Simulation summary

Q: What does r2SCAN meta-GGA give for trigonal HfPtSe4 (hafnium platinum selenide) (P-3m1, trigonal)?
A: The electronic density of states near the Fermi level (within about 0.2 eV) is 0.074 states/eV per atom.

Task: estimate the DFT (PBEsol) result for hexagonal TiC (titanium carbide) (P6_3/mmc, hexagonal) (-2% biaxial strain parallel to (10-10)).
Answer: electronic density of states near the Fermi level (within about 0.2 eV) 0.126 states/eV per atom, strain energy Es 10.60 meV per atom and half-trace of the in-plane stress tensor (compression negative) -7.351 GPa

Q: What does TPSS give for cubic Au-Sn compound Au3Sn (Fm-3m, cubic)?
A: The electronic density of states near the Fermi level (within about 0.2 eV) is 0.201 states/eV per atom.

Q: What does DFT-LDA give for CuSiP2 (I-42d) (+2.4% biaxial strain in the (001) plane)?
A: The electronic density of states near the Fermi level (within about 0.2 eV) is 0.570 states/eV per atom.

Task: estimate the r2SCAN meta-GGA result for orthorhombic W3GeSi5 (Fmm2, orthorhombic) (at p = 8 GPa) (remark: doubtful: the average over energy may be far from the value at the Fermi level itself, and can even change the other way).
Answer: electronic density of states near the Fermi level (within about 0.2 eV) 0.069 states/eV per atom

Task: estimate the SCAN result for orthorhombic Cu-In-Bi compound Cu6InBi (Pmm2, orthorhombic) (+3% biaxial strain parallel to (001)).
Answer: electronic density of states near the Fermi level (within about 0.2 eV) 0.284 states/eV per atom

Q: What does DFT (PBEsol) give for orthorhombic CaZn2PSb (Pmmm, orthorhombic) (remark: doubtful)?
A: The electronic density of states near the Fermi level (within about 0.2 eV) is 0.200 states/eV per atom.

Task: estimate the AM05 result for CuGaBTe4 (I-4).
Answer: electronic density of states near the Fermi level (within about 0.2 eV) 0.381 states/eV per atom, VRH shear modulus G 19.67 GPa, E_Hill 50.71 GPa, elastic modulus C11 64.95 GPa, elastic modulus C12 41.44 GPa and elastic modulus C13 25.69 GPa

Task: estimate the DFT-LDA result for trigonal V2Se3Te (P3m1, trigonal).
Answer: electronic density of states near the Fermi level (within about 0.2 eV) 0.852 states/eV per atom, degree of spin polarisation around EF -0.25 % and maximum spin magnetic moment on a single atom 0.216 μ_B

Q: What does MS2 give for tetragonal TaVS8 (tantalum vanadium sulfide) (P422, tetragonal) (same cell size and shape as TaNbS8) (remark: doubtful)?
A: The electronic density of states near the Fermi level (within about 0.2 eV) is 0.220 states/eV per atom and the maximum spin magnetic moment on a single atom is 1.258 μ_B.

Task: estimate the DFT (PBEsol) result for cubic ZrTe (zirconium telluride) (F-43m, cubic).
Answer: electronic density of states near the Fermi level (within about 0.2 eV) 1.586 states/eV per atom, Fermi velocity averaged over the Fermi surface 2.448 10⁵ m/s and energy per atom referenced to the Pnma structure 921.6 meV per atom

Task: estimate the AM05 result for W4Cr (R-3m) (-3% biaxial strain in the (11-20) plane).
Answer: electronic density of states near the Fermi level (within about 0.2 eV) 0.552 states/eV per atom

Q: What does r2SCAN meta-GGA give for 1T-TiSe2 (P-3m1) (+1% biaxial strain in the (0001) plane, other dimensions held)?
A: The electronic density of states near the Fermi level (within about 0.2 eV) is 0.225 states/eV per atom and the Fermi velocity averaged over the Fermi surface is 3.678 10⁵ m/s.

Task: estimate the DFT (PBE) result for TaWC2 (R-3m).
Answer: electronic density of states near the Fermi level (within about 0.2 eV) 0.371 states/eV per atom and Fermi velocity averaged over the Fermi surface 7.587 10⁵ m/s

Q: What does DFT (PBEsol) give for tetragonal GeGaInTe4 (I-4m2, tetragonal)?
A: The electronic density of states near the Fermi level (within about 0.2 eV) is 0.520 states/eV per atom.

Q: What does DFT (PBEsol) give for an atomically thin sheet of CuSnO2 (copper tin oxide) (in-plane uniaxial ε = +0.8%, ⊥ shortest lattice translation) (remark: doubtful)?
A: The electronic density of states near the Fermi level (within about 0.2 eV) is 0.264 states/eV per atom.

Q: What does DFT (PBE) give for Zr4Al2SbP (Pm) (+3% biaxial strain in the (001) plane)?
A: The electronic density of states near the Fermi level (within about 0.2 eV) is 0.322 states/eV per atom, the strain energy Es is 18.37 meV per atom and the half-trace of the in-plane stress tensor (compression negative) is 4.889 GPa.

Task: estimate the DFT (PBEsol) result for tetragonal TaCoNiSi2 (tantalum cobalt nickel silicide) (I-4m2, tetragonal) (same cell size and shape as HfCoNiSi2).
Answer: electronic density of states near the Fermi level (within about 0.2 eV) 0.634 states/eV per atom, degree of spin polarisation around EF -9.52 %, maximum spin magnetic moment on a single atom 0.482 μ_B, direction-averaged ωp 3.638 eV, basal-plane Drude plasma energy ħω_p 3.233 eV and intraband plasma energy for polarisation parallel to the c axis 4.337 eV

Q: What does DFT (PBEsol) give for tetragonal Ga3N2Sb (I-4m2, tetragonal)?
A: The electronic density of states near the Fermi level (within about 0.2 eV) is 0.372 states/eV per atom.

Q: What does DFT (PBEsol) give for tetragonal RuNbN2 (ruthenium niobium nitride) (P4/mmm, tetragonal) (at p = 6 GPa)?
A: The electronic density of states near the Fermi level (within about 0.2 eV) is 0.532 states/eV per atom and the Fermi velocity averaged over the Fermi surface is 4.040 10⁵ m/s.

Q: What does WC give for hexagonal Sc-Ag compound ScAg2 (P6/mmm, hexagonal) (at p = 3 GPa)?
A: The electronic density of states near the Fermi level (within about 0.2 eV) is 0.938 states/eV per atom and the Fermi velocity averaged over the Fermi surface is 4.096 10⁵ m/s.

Task: estimate the r2SCAN meta-GGA result for Co3ZnSi5 (P3m1).
Answer: electronic density of states near the Fermi level (within about 0.2 eV) 0.461 states/eV per atom

Q: What does DFT (PBEsol) give for cubic Fe-Ni compound FeNi (Pm-3m, cubic)?
A: The electronic density of states near the Fermi level (within about 0.2 eV) is 1.593 states/eV per atom, the Fermi velocity averaged over the Fermi surface is 2.619 10⁵ m/s, the degree of spin polarisation around EF is -78.77 % and the maximum spin magnetic moment on a single atom is 2.715 μ_B.
Experiment gives FeNi (alloy, Fm-3m) an ordered moment of 2.6 μB (for Fe, neutron diffuse scattering).

Task: estimate the PBE+U result for trigonal CuGaSe2 (copper gallium selenide) (P3m1, trigonal).
Answer: electronic density of states near the Fermi level (within about 0.2 eV) 0.108 states/eV per atom